Computed values

Crystal, Space group, Method, Remark, Formation energy [eV atom⁻¹], experiment
HgSbP, P3m1, vdW-DF3-opt2, doubtful: it includes the strain energy of another functional's geometry, 0.1, -
Au2NaTe2Tl, "P-3m1, #164", PET-OMAD-S (machine-learned potential), -, -0.3, -
Zn5S4Te, I-4m2, PBEsol+D3, -, -0.7, -
L10 RhV, -, HSE, -, -0.5, -
As3Bi2GaIn4, "R3m, #160", vdW-DF2, -, -0.1, -
S2Sc2Te, "R3m, #160", vdW-DF2, -, -1.8, -
CuHfNbTa, "F-43m, #216", GGA-PBEsol, -, 0.1, -
Ga3LaPd2, "P6/mmm, #191", HSE, -, -0.9, -
GeNbNi, "P4/nmm, #129", vdW-DF-cx, doubtful: it includes the strain energy of another functional's geometry, -0.5, -
GaIn4MgO8, "R3m, #160", HSE, -, -1.7, -
AlSnZr6, "P4/mmm, #123", r²SCAN, -, -0.4, -
GeNi2PY, "I4mm, #107", HSE, doubtful: it includes the strain energy of another functional's geometry, -1.0, -
La2SiZn, "Fm-3m, #225", BLYP, -, -0.4, -
ZrCuGa2, P4/nmm, r2SCAN+rVV10, -, -0.4, -
Ag3Mg2BiO6, C2/m, HSE, -, -1.2, -
Al4La2MgZn3, "P-4m2, #115", GGA-PBEsol, -, -0.4, -
Al2Se3 (aluminium selenide), "Cc, #9", GGA-PBEsol, -, -0.8, "formation enthalpy -566.8 kJ/mol (powder, 298 K, tabulated standard enthalpy of formation)"
GeO2 (germania), "Cc, #9", RPA@r2SCAN, -, -1.8, "GeO2 (phase not stated): formation enthalpy -128.6 kcal/mol, or -1.859 eV/atom (298 K)"
SSe5Ti2Zr, "P3m1, #156", r2SCAN+D3(BJ), -, -1.4, -
BiCaLaTe, "R3m, #160", DFT-LDA, -, -1.3, -
As4Sn3, "P-43m, #215", r²SCAN, -, -0.1, -
Si4TiW, "F222, #22", BEEF-vdW, -, -0.4, -
HfS2Sn, "R-3m, #166", PET-OMat-S (machine-learned potential), -, -1.1, -
Zr2TaIr, P42/mmc, vdW-DF-cx, doubtful: it includes the strain energy of another functional's geometry, -0.4, -
Rb2NaInF6, I4/m, PET-MAD-S 1.6 (machine-learned potential), doubtful, -3.0, -
AlNi2Pt, "I-4m2, #119", vdW-DF-C09, -, -0.5, -
NbRuTaW, "F-43m, #216", GGA-PBEsol, -, -0.1, -
In5S4Tl3, "P3m1, #156", SCAN+rVV10, -, -0.4, -
BNbO4, I41/amd, GGA-PBEsol, -, -2.7, -
KLiSe, P-6m2, PET-MAD-S 1.6+D3(BJ) (machine-learned potential), -, -1.4, -
HfS6Sn2, "P-31m, #162", HSE06+D3(BJ), -, -1.0, -
Cr2NTa, "Cmmm, #65", r2SCAN+rVV10, -, -0.4, -